Formula, Symmetry, Case, Method, Remark, Result, experiment
orthorhombic Ag2Pt3Ti, "Cmmm, no. 65", -, EAM (force field), doubtful: it relaxed to a cell whose proportions differ from the given one's by over 8%, isotropic shear modulus μ (Hill approximation) 48.49 GPa; polycrystalline Young's modulus (Hill) 134.0 GPa; VRH Poisson's ratio 0.382; isotropic aggregate VP 4.099 km/s; S-wave velocity of the polycrystalline material 1.794 km/s; elastic Debye temperature θD 241.4 K, -
brookite titanium(IV) oxide, -, -, DFT-PBEsol, -, computed Eg 2.3 eV, "band gap = 3.2 eV (brookite, direct)"
rhombohedral Bi2ITe, "R-3m, no. 166", -2.4% biaxial (0001) strain at constant perpendicular cell length, DFT (LDA), -, energy relative to the unstrained structure 10.60 meV atom⁻¹; average in-plane stress (tensile positive) -2.124 GPa, -
rhombohedral Al3HfPd4, "R-3m, no. 166", under biaxial strain of -3% in the (0001) plane, DFT (r2SCAN), -, V/N 15 Å^3/atom, -
cubic Be3CdS4, "P-43m, no. 215", cell parameters taken from Be3ZnS4, DFT-PBEsol, -, VRH Poisson's ratio 0.346; isotropic aggregate VP 6.798 km/s; S-wave velocity of the polycrystalline material 3.301 km/s; elastic Debye temperature θD 444.1 K, -
orthorhombic PbTi5, "Cmmm, no. 65", under biaxial strain of +1% in the (001) plane, DFT (r2SCAN), -, V/N 18 Å^3/atom, -
RbCsO6, Cmmm, -, MACE-MPA-0 (machine-learned potential), doubtful: it relaxed to a cell whose proportions differ from the given one's by over 8%, bulk modulus B 15 GPa, -
orthorhombic Fe3MnNi8, "Fmmm, no. 69", -, DFT (r2SCAN), -, electronic density of states near the Fermi level (within about 0.4 eV) 0.656 states/eV per atom; spin polarisation near the Fermi level -56.49 %; maximum local spin moment 3.639 μ_B, -
tetragonal Co2SnZr2, "P4/mbm, no. 127", uniaxial strain ∥ [001]: -1.5%, DFT-PBEsol, -, electronic density of states near the Fermi level (within about 0.2 eV) 0.747 states/eV per atom; energy relative to the unstrained structure 1.292 meV atom⁻¹; uniaxial stress (tension positive) -1.938 GPa, -
rhombohedral Al4IrNi2Rh, "R-3m, no. 166", -, DFT-PBEsol, -, electronic density of states near the Fermi level (within about 0.2 eV) 0.564 states/eV per atom; isotropic shear modulus μ (Hill approximation) 37.78 GPa; polycrystalline Young's modulus (Hill) 106.5 GPa; elastic stiffness constant C11 313.8 GPa; elastic stiffness constant C12 157.0 GPa; elastic stiffness constant C13 119.9 GPa, -
cubic FeMo3, "Pm-3n, no. 223", cell parameters taken from V3Fe, hybrid DFT (HSE06), -, computed Eg 0.0 eV, -
NaHg2LaP2, P-3m1, -, PET-OMAD-S (machine-learned potential), doubtful: it relaxed to a cell whose proportions differ from the given one's by over 8%, lowest optical phonon frequency at Γ (imaginary shown as negative) 44.50 cm^-1, -
trigonal AgCo3Ir2, "P3m1, no. 156", -, PET-OMat-S (machine-learned potential), -, isotropic shear modulus μ (Hill approximation) 85.49 GPa; polycrystalline Young's modulus (Hill) 221.5 GPa; elastic stiffness constant C11 359.4 GPa; elastic stiffness constant C12 135.0 GPa; elastic stiffness constant C13 89.79 GPa; elastic stiffness constant C33 293.1 GPa, -
orthorhombic AlCu2Ga5La2, "Amm2, no. 38", -, PET-OMat-S (machine-learned potential), -, formation energy from the elements -0.5 eV per atom, -
trigonal Cd2S3Sn, "P-3m1, no. 164", -, BEEF-vdW, -, elastic stiffness constant C33 94.39 GPa; elastic stiffness constant C44 28.29 GPa; VRH Poisson's ratio 0.308; isotropic aggregate VP 4.273 km/s; S-wave velocity of the polycrystalline material 2.252 km/s; elastic Debye temperature θD 264.6 K, -
tetragonal O9Pb2SnZr3, "P4/mmm, no. 123", -, DFT (LDA), doubtful, average electron effective mass 0.26 m0, -
triclinic Pt2S5Se3Te2, "P1, no. 1", -, LMBJ, -, computed Eg 0.5 eV, -
rock-salt AlP, Fm-3m, -, BLYP, -, V/N 18 Å^3/atom, -
hexagonal Mg2O5Sc2, "P6_3/mmc, no. 194", uniaxial strain ∥ [1-100]: -1.5%, HSE06+BSE, -, exciton binding energy (lowest direct state) 0.637 eV; RI at 589 nm (incl. excitons) 1.973, -
tetragonal AlCu2GeY, "I4mm, no. 107", P = 5 GPa, DFT (r2SCAN), -, unit-cell parameter a 4.011 Å; c-axis lattice parameter 10.05 Å; D_calc 6.483 g/cm^3; average nearest-neighbour interatomic distance 2.520 Å; mean distance between the germanium site and the 5 closest atoms 2.403 Å, -
monoclinic As3Na2Pb4Rb2Sb, "Cm, no. 8", under biaxial strain of +1% in the (001) plane, hybrid DFT (HSE06), -, V/N 34 Å^3/atom, -
alpha-Zn2V2O7, C2/c, at 4.5 GPa, PET-OMAD-S (machine-learned potential), -, V/N 12 Å^3/atom, Zn2V2O7 (C2/m) at ambient pressure: volume = 12.71 Å³/atom (diffraction)
tetragonal AgPPd5, "P4/mmm, no. 123", -, TASK, -, spectral reflectance at 589 nm 56.47 %; refractive index n (λ = 589 nm) 2.513; absorption index k at 589 nm 3.279; refractive index n (λ = 193 nm) 1.262; absorption index k at 193 nm 1.375, -
tetragonal MgPd4Zn3, "P4/mmm, no. 123", -, MACE-MPA-0 (machine-learned potential), -, isotropic shear modulus μ (Hill approximation) 35.36 GPa; polycrystalline Young's modulus (Hill) 96.16 GPa; elastic stiffness constant C11 172.6 GPa; elastic stiffness constant C12 70.81 GPa; elastic stiffness constant C13 109.0 GPa; elastic stiffness constant C33 114.9 GPa, -
Ca2ScBiO6, R-3, -, DFT (r2SCAN), -, V/N 13 Å^3/atom, -
RhLi7, Fm-3m, -, DFT (LDA), -, electronic density of states near the Fermi level (within about 0.2 eV) 0.397 states/eV per atom, -
tetragonal FeNi5, "P4/mmm, no. 123", -, DFT-PBEsol, -, electronic density of states near the Fermi level (within about 0.2 eV) 1.271 states/eV per atom; spin polarisation near the Fermi level -70.72 %; isotropic shear modulus μ (Hill approximation) 106.0 GPa; polycrystalline Young's modulus (Hill) 274.4 GPa; elastic stiffness constant C11 401.4 GPa; elastic stiffness constant C12 83.17 GPa, -
orthorhombic dizirconium carbide, "Pnma, no. 62", -, DFT (r2SCAN), -, D_calc 6.204 g/cm^3; average nearest-neighbour interatomic distance 2.295 Å; unit-cell parameter a 11.04 Å; b lattice parameter 3.398 Å; c-axis lattice parameter 5.551 Å; mean distance between the zirconium site and the 3 closest atoms 2.309 Å, -
orthorhombic CoH5La, "Immm, no. 71", P = 8 GPa, DFT (LDA), -, electronic density of states near the Fermi level (within about 0.2 eV) 0.102 states/eV per atom, -
monoclinic CaCo6Hf4Mg3, "Pm, no. 6", -, PET-OMat-S (machine-learned potential), -, isotropic shear modulus μ (Hill approximation) 35.34 GPa; polycrystalline Young's modulus (Hill) 94.56 GPa; VRH Poisson's ratio 0.338; isotropic aggregate VP 4.160 km/s; S-wave velocity of the polycrystalline material 2.059 km/s; elastic Debye temperature θD 268.7 K, -
orthorhombic Hf2N5TiVW, "Imm2, no. 44", -, hybrid DFT (HSE06), -, computed Eg 0.0 eV, -
orthorhombic Al4Pt2TiW, "Pmm2, no. 25", -3% biaxial (001) strain at constant perpendicular cell length, DFT (r2SCAN), -, computed Eg 0.0 eV, -